| Formula | Space group | Case | Method | Remark | Result | experiment |
|---|---|---|---|---|---|---|
| SnCs₂P₂Se₆ | P2₁/c | geometry: r2SCAN-rVV10 | HSE06 with spin-orbit coupling | - | theoretical band gap 2.69 eV | band gap = 2.06 eV (monoclinic) |
| GdIr2 | Fd-3m | - | rVV10 | - | formation energy -0.80 eV per atom | formation enthalpy = -210 kJ/mol (powder, direct synthesis calorimetry) |
| LaV2Al20 | Fd-3m | - | rVV10 | - | volume 16.9 Å³ per atom | volume = 16.99 Å³/atom (diffraction) |
| Cu2CdSiS4 | Pmn21 | - | revPBE | - | formation energy -0.47 eV per atom | - |
| tetragonal scheelite bismuth vanadium tetraoxide | I4₁/a | - | r²SCAN+D3 | - | static dielectric constant 61.3 | BiVO4 (C2/c): static permittivity = 68 (ceramic, microwave frequency) |
| Gd₅Si₃ | P6₃/mcm | - | revPBE | - | lattice constant a 8.646 Å; lattice constant c 6.445 Å | a = 8.507 Å (Mn5Si3 type) |
| potassium fluoride | Fm3̄m | - | HSEsol | - | TO phonon at Γ 187 cm⁻¹ | zone-centre TO phonon = 191 cm⁻¹ (table mostly at 300 K) |
| dinickel orthosilicate spinel | - | - | HSEsol | - | formation energy -2.15 eV per atom | formation enthalpy = -1390 kJ/mol (powder, 298.15 K) |
| gamma-caesium lead triiodide | - | - | HSE06 hybrid DFT | - | theoretical least direct gap 2.34 eV | - |
| rock-salt CaSe | Fm-3m | - | PET-OMAD, Reuss's bound at 300 K, on a structure that the potential relaxed and DFT didn't | - | bulk modulus 48 GPa | bulk modulus = 51 GPa |
| L21 AlTiCo₂ | - | - | optB86b-vdW | - | net magnetic moment 0.25 μB per atom | saturation moment per atom = 0.185 μB |
| CdI2-type GeI2 | P-3m1 | - | HSE06+D3 | - | volume 33.8 Å³ per atom | GeI2 (P-6m2): volume = 32.94 Å³/atom (diffraction) |
| Al₂Ca₃Si₃O₁₂ | Ia3̄d | - | r²SCAN+rVV10 | - | longitudinal speed of sound 9.42 km/s; transverse speed of sound 5.52 km/s; Debye temperature 836 K | longitudinal speed of sound = 9.33 km/s (from the bulk and shear moduli), transverse speed of sound = 5.43 km/s (grossular, 298 K, Voigt-Reuss-Hill average), Debye temperature = 824 K (grossular garnet, 300 K) |
| demicheleite-(Br) (bismuth thiobromide) | - | - | r²SCAN+rVV10 | - | formation energy -0.66 eV per atom | formation enthalpy = -168.2 kJ/mol (powder, 298 K, decomposition pressure measurements) |
| V₄Ba₂Te₃O₁₈ | C2/c | - | r²SCAN+rVV10 | - | cohesive energy 5.37 eV per atom | - |
| TmFeO3 | Pnma | - | r²SCANh | in its own antiferromagnetic order; 4f moments left out | net magnetic moment 0.00 μB per atom | - |
| AuHf | P4/nmm | - | r²SCAN+D3 | - | volume 19.0 Å³ per atom | - |
| NiTiSb | F4̄3m | - | DFT (PBEsol) | - | lattice constant a 5.873 Å | a = 5.872 Å (diffraction) |
| anglesite (plumbous sulfate) | Pnma | - | B3LYP | - | theoretical least direct gap 6.06 eV | - |
| xenotime yttrium(III) phosphate | - | - | r²SCAN+D4 | the highest of several in any direction | LO phonon at Γ 1190 cm⁻¹ | - |
| Ta2AlC MAX phase | P63/mmc | - | BEEF-vdW | - | lattice constant a 3.091 Å; lattice constant c 13.958 Å | a = 3.079, c = 13.854 Å (polycrystal, experiment) |
| marcasite-type OsAs₂ | - | - | r2SCAN meta-GGA | - | lattice constant a 5.421 Å; lattice constant c 3.043 Å | a = 5.412, b = 6.19, c = 3.013 Å (diffraction, on the paper's own axes) |
| cubic silicon diphosphate | Pa3̄ | - | r²SCANh | the highest of several | LO phonon at Γ 1367 cm⁻¹ | - |
| hematite (diiron trioxide) | - | - | RPBE | - | theoretical band gap 0.73 eV | band gap = 2.1 eV (300 K) |